DFT results

Q: What does PBEsol give for ordered Zr0.25Hf0.75O2 (space group C222) (+2% equibiaxial strain in (010), other strain components zero)?
A: The calculated band gap Eg is 4.03 eV.

Task: estimate the LDA result for Bi1 Cu6 In1 (space group Pmm2) ((001) biaxial strain, ε = +3%).
Answer: calculated band gap Eg 0.00 eV

Q: What does r2SCAN give for ordered MgS0.5Se0.5 (space group P4/mmm) (under uniaxial strain of +0.75% in the [110] direction)?
A: The calculated band gap Eg is 2.79 eV.

Q: What does HSE06 give for Si1 Te2 (space group P-3m1)?
A: The calculated band gap Eg is 0.00 eV.

Q: What does HSE06@PBE give for Ga2AlP3 (space group Cm)?
A: The calculated band gap Eg is 2.21 eV.

Task: estimate the PW91 result for ordered Sn0.5Ge0.25Si0.25 (space group C2/m) ((100) biaxial strain, ε = +1.5%).
Answer: calculated band gap Eg 0.00 eV

Task: estimate the PBE0 result for ordered GeS0.25Se0.75 (space group Pm).
Answer: calculated band gap Eg 2.26 eV
In experiments on GeS0.25Se0.75 (alloy, Pnma), the band gap is 1.27 eV (nanostructure, diffuse reflectance).

Task: estimate the optB88-vdW result for Al6 Cu1 Ru2 (space group C2/m) (5 GPa).
Answer: calculated band gap Eg 0.00 eV

Q: What does B3LYP give for TiSiN2O (space group Cc) (+1.2% biaxial strain in the (010) plane)?
A: The calculated band gap Eg is 4.05 eV.

Q: What does HSE06 give for MgSnAs2 (space group P3m1)?
A: The calculated band gap Eg is 0.00 eV.

Q: What does r2SCAN give for Hf3 O8 Sn1 (space group P-43m)?
A: The calculated band gap Eg is 4.71 eV.

Task: estimate the r2SCAN result for Al2 Ru1 (space group I4/mmm) (remark: doubtful: so small a gap may close between the k-points).
Answer: calculated band gap Eg 0.05 eV
In experiments on Al2 Ru1 (Fddd), the band gap is 0.3 eV (polycrystal, 95% dense, Arrhenius fit of resistivity above 500 K).